Simulation summary

yttrium aluminum oxide (YAlO₃) (Imma, #74), -1% [100] uniaxial strain
functional: r2SCAN
average volume per atom: 10 Å³ per atom
measured: unstrained YAlO3 (P63/mmc): volume = 12.34 Å³/atom (diffraction)

sodium barium lanthanum chloride (NaBaLaCl₆) (P3, #143)
functional: PBEsol
lowest ω_opt(Γ) (< 0 if imaginary): 64.55 1/cm
direction-averaged optical dielectric constant: 3.522
directionally averaged long-wavelength refractive index: 1.877
birefringence (n_e − n_o): 0.045

C1 Ge1 Si10 (P3m1, #156), under biaxial strain of +0.75% in the (112̄0) plane
functional: PBEsol
lowest ω_opt(Γ) (< 0 if imaginary): 64.47 1/cm

LaRu2BGe2 (P4/mmm)
functional: HSE06
remark: doubtful: it includes the strain energy of another functional's geometry
ΔE_f: -0.7 eV/atom

ordered PbSe₀.₅Te₀.₅ (Pmmn, #59)
functional: r2SCAN
ΔE_f: -0.5 eV/atom

intermetallic AgZnSn (F4̄3m, #216)
functional: PBEsol
ΔE_f: 0.1 eV/atom

ScSbS2F2 (Pmn21)
functional: r2SCAN+D3(BJ)
density ρ: 3.648 g cm⁻³
average nearest-neighbour interatomic distance: 2.203 angstrom
cell parameter a: 3.565 angstrom
cell length b: 7.087 angstrom
cell parameter along the c axis: 9.686 angstrom
avg. NN distance at the Sc site (6 neighbors): 2.331 angstrom

intermetallic V₈Pd (I4/mmm, #139)
functional: MEAM (force field)
remark: without LO-TO splitting
highest phonon wavenumber at q = 0 (without LO–TO splitting): 264 1/cm

N1 Sb1 Te1 (P2₁/c, #14), under biaxial strain of +1% in the (001) plane
functional: HSE06+D3(BJ)
average of the two in-plane principal stresses (tension taken as positive): 0.096 GPa

Cs2MoO2S2 (C2/c), -3.6% biaxial strain in the (001) plane
functional: r2SCAN
static ε_r: 6

intermetallic LuCu₄In (F4̄3m, #216)
functional: r2SCAN
remark: without LO-TO splitting
highest phonon wavenumber at q = 0 (without LO–TO splitting): 280 1/cm

barium strontium zinc germanide (BaSrZnGe) (Amm2, #38), at the lattice parameters of BaSrSnGe
functional: LDA
density of states within about 0.2 eV of the Fermi energy: 0.807 states/eV per atom
Fermi-surface average of v_F: 2.111 10⁵ m/s

NaSbO2 (C2/c)
functional: r2SCAN
hole conductivity effective mass (directional harmonic mean): 0.942 mₑ

magnesium selenide (MgSe₂) (Pnnm, #58)
functional: PET-OMAD-S (machine-learned potential)
remark: without LO-TO splitting
highest phonon wavenumber at q = 0 (without LO–TO splitting): 272 1/cm

intermetallic CoMn₈ (I4/mmm, #139), at the lattice parameters of CoNi₈
functional: HSE06
total magnetic moment per atom: 3.4 μB/atom

ordered Sc₂TiMg₀.₅Zn₀.₅N (I4/mmm, #139)
functional: HISS
density of states within about 0.2 eV of the Fermi energy: 0.362 states/eV per atom